DFT results

Calculations on ScGe2BiTe5 (space group R3m) with r2SCAN+rVV10 yield a DOS within ~0.4 eV of EF of 0.209 states/eV per atom.
Calculations on NbV2Ir5 (space group Amm2) with revTPSS yield a DOS within ~0.4 eV of EF of 0.804 states/eV per atom.
Calculations on Ti2MoP2 (space group P4/mbm) with r2SCAN yield a DOS within ~0.4 eV of EF of 0.559 states/eV per atom, a GH of 107.6 GPa, an aggregate Young's modulus Y (VRH) of 269.2 GPa, a C11 of 319.6 GPa, a C12 of 96.88 GPa and a C13 of 125.4 GPa.
With HSE06, we obtain for Au substituting for Pd (Au(Pd)) (next to 3 Pb and 6 Yb) in YbPdPb (space group P-62m) (5.56% Au doping) a DOS within ~0.4 eV of EF of 0.419 states/eV per atom.
With vdW-DF3-opt1, we obtain for Zr substituting for Ta (Zr(Ta)) (next to 3 Nb and 5 W) in Ta3NbW8 (space group P3m1) (1/12 substitution) a DOS within ~0.4 eV of EF of 0.521 states/eV per atom.
With PBEsol, we obtain for a neutral Fe monovacancy (V(Fe)) (next to 4 Fe, 2 Ni and 6 Pt) in Fe6Pt5Ni (space group Immm) (calculated in a cell of 36 atoms) a DOS within ~0.4 eV of EF of 0.847 states/eV per atom, a degree of spin polarisation around EF of -30.30 %, a cell spin magnetic moment of 55.09 μB and a largest atomic spin magnetic moment of 2.961 μB.
With r2SCAN+D3(BJ), we obtain for Zr4NbC5 (space group I4/mmm) a DOS within ~0.4 eV of EF of 0.204 states/eV per atom.
With r2SCAN+SOC, we obtain for a neutral Pd-on-Zn antisite (site 1 of 5) in Ca2PdZn7 (space group P-4m2) (30-atom cell) (remark: doubtful) a DOS within ~0.4 eV of EF of 0.387 states/eV per atom.
With HSE06, we obtain for LuFe4Al8 (space group I4/mmm) a DOS within ~0.4 eV of EF of 0.320 states/eV per atom, a degree of spin polarisation around EF of -27.94 % and a largest atomic spin magnetic moment of 2.590 μB. Experiment gives LuFe4Al8 (I4/mmm) an ordered moment of 1.3 μB (for Fe).
Calculations on Mn substituting for Pt (Mn(Pt)) in PtCoO2 delafossite (1/7 substitution) with MS1 yield a DOS within ~0.4 eV of EF of 0.173 states/eV per atom, a degree of spin polarisation around EF of 12.17 %, a cell spin magnetic moment of 4.09 μB and a largest atomic spin magnetic moment of 3.912 μB.
Calculations on a neutral Y monovacancy (V(Y)) (site 1 of 5) in La3Y12Sc (space group P4/mmm) (calculated in a cell of 32 atoms) with r2SCAN yield a DOS within ~0.4 eV of EF of 1.619 states/eV per atom.
With r2SCAN+SOC, we obtain for Pt substituting for Hf in Hf2Si (space group I4/mcm) (1 in 16) a DOS within ~0.4 eV of EF of 0.513 states/eV per atom.
Calculations on a neutral Si vacancy (site 7 of 7) in SnSi7C2 (space group Cm) (30-atom cell) with v2-sregTM yield a DOS within ~0.4 eV of EF of 0.116 states/eV per atom.
Calculations on Zr2TiVS8 (space group P2/m) with rVV10 yield a DOS within ~0.4 eV of EF of 0.338 states/eV per atom, a degree of spin polarisation around EF of 67.10 % and a largest atomic spin magnetic moment of 1.068 μB.
With PBEsol, we obtain for MgYCoCu3 (space group R3m) a DOS within ~0.4 eV of EF of 0.668 states/eV per atom and an energy relative to the composition-weighted average of MgYCu4 and MgYCo4 in their F-43m forms of 36.26 meV/atom.
Calculations on W6PtNi (space group P4/mmm) with PBEsol yield a DOS within ~0.4 eV of EF of 0.795 states/eV per atom.